{"compound": "Be1 Cd1 S2 Se3 Te1 Zn4", "space_group": "No. 1", "method": "r2SCAN+D3(BJ)", "remark": "doubtful: it includes the strain energy of another functional's geometry", "E_mix (ref. Be2Zn4S2TeSe3 and Cd2Zn4S2TeSe3, both C2) [meV/atom]": -8.600}
{"compound": "NiSi2", "space_group": "Fm-3m", "system": "+1.2% biaxial strain in the (111) plane", "method": "MACE-MPA-0 (machine-learned potential)", "remark": "without LO-TO splitting", "highest phonon wavenumber at q = 0 (without LO–TO splitting) [cm-1]": 275}
{"compound": "Br2 Cl2 K2 O2 Os1", "space_group": "No. 69", "method": "MACE-MPA-0+D3(BJ) (machine-learned potential)", "largest normal-mode wavenumber at the simulation cell's Brillouin-zone center [cm-1]": 901.1}
{"compound": "NbAs", "space_group": "P-6m2", "measured": "NbAs (I41md): volume 17.39 Å³/atom (diffraction)", "method": "PBEsol", "average volume per atom [Å3/atom]": 17}
{"compound": "ScAlTa2O8", "space_group": "Imm2", "method": "HSE06", "calculated minimum direct energy gap [eV]": 4.462, "direction-averaged hole mass mh (harmonic mean) [m0]": 1.942, "GH [GPa]": 114.8, "Young's modulus E in the Hill approximation [GPa]": 294.3, "ν (Hill average)": 0.282, "polycrystalline P-wave velocity [km s⁻¹]": 7.329}
{"compound": "ordered Al0.6In0.4As", "space_group": "No. 44", "method": "r2SCAN", "remark": "without LO-TO splitting", "highest phonon wavenumber at q = 0 (without LO–TO splitting) [cm-1]": 356}
{"compound": "Pb2Mg2S3Se", "space_group": "Pmm2", "method": "r2SCAN", "remark": "without LO-TO splitting", "highest phonon wavenumber at q = 0 (without LO–TO splitting) [cm-1]": 339}
{"compound": "InGaY4N6", "space_group": "Cm", "method": "r2SCAN", "formation energy from the elements [eV/atom]": -1.2}
{"compound": "As1 P1 Si1 Sr1", "space_group": "No. 24", "method": "PBEsol", "remark": "doubtful", "average high-frequency dielectric constant": 10.82, "orientationally averaged refractive index in the long-wavelength limit": 3.290}
{"compound": "Sc2InSe", "space_group": "R-3m", "method": "r2SCAN+SOC", "calculated bandgap energy [eV]": 0.0}
{"compound": "Mo3 Ta2 Ti1", "space_group": "No. 123", "method": "EAM (force field)", "GH [GPa]": 86.16, "Young's modulus E in the Hill approximation [GPa]": 226.7, "C11 [GPa]": 298.0, "C12 [GPa]": 160.1, "C13 [GPa]": 158.1, "C33 [GPa]": 295.1}
{"compound": "Ni1 Zn3", "space_group": "No. 139", "method": "r2SCAN", "average volume per atom [Å3/atom]": 13}
{"compound": "Co3 Cu2 Ni1 Pt6", "space_group": "No. 12", "method": "MACE-MPA-0 (machine-learned potential)", "formation energy from the elements [eV/atom]": -0.1}
{"compound": "Hf2 S1 Se5 Ti1", "space_group": "No. 156", "method": "HSE06+D3(BJ)", "calculated minimum direct energy gap [eV]": 0.782}
{"compound": "La1 O2", "space_group": "No. 71", "method": "r2SCAN", "remark": "without LO-TO splitting", "highest phonon wavenumber at q = 0 (without LO–TO splitting) [cm-1]": 872}
{"compound": "Ag2 Be1 Ge1 O4", "space_group": "No. 82", "method": "MACE-MPA-0 (machine-learned potential)", "average volume per atom [Å3/atom]": 12}
{"compound": "Al3 Cu3 Hf3 Ir1 Ni2", "space_group": "No. 44", "method": "PBEsol", "polycrystalline P-wave velocity [km s⁻¹]": 4.622, "transverse acoustic velocity vT in polycrystalline form [km s⁻¹]": 2.060, "Debye temperature (elastic) [K]": 284.6}
{"compound": "Zr2O", "space_group": "P42/mnm", "method": "SevenNet-l3i5 (machine-learned potential)", "average volume per atom [Å3/atom]": 16}
{"compound": "C1 Si1 Sn1", "space_group": "No. 44", "method": "PBEsol", "average volume per atom [Å3/atom]": 17}
{"compound": "Ga4Al4TeSe7", "space_group": "P3m1", "method": "HSE06+D3(BJ)", "calculated bandgap energy [eV]": 1.2}
{"compound": "Hg1 O8 W2 Zn3", "space_group": "No. 1", "system": "uniaxial strain ∥ [001]: +1.2%", "method": "PET-MAD-S 1.6 (machine-learned potential)", "strain-induced change in total energy [meV/atom]": 0.298, "uniaxial tensile stress (negative in compression) [GPa]": 0.571}
{"compound": "Cu2 Ga2 Mg1 Ti1", "space_group": "No. 164", "method": "PET-OMAD-S (machine-learned potential)", "formation energy from the elements [eV/atom]": -0.3}
{"compound": "LaYO3", "space_group": "P-3m1", "system": "+2% uniaxial strain along [0001]", "method": "DD-r2SCANH", "calculated bandgap energy [eV]": 6.3}
{"compound": "H3 Nb2 Se6 Ta1", "space_group": "No. 8", "method": "r2SCAN+D3(BJ)+SOC", "average volume per atom [Å3/atom]": 17}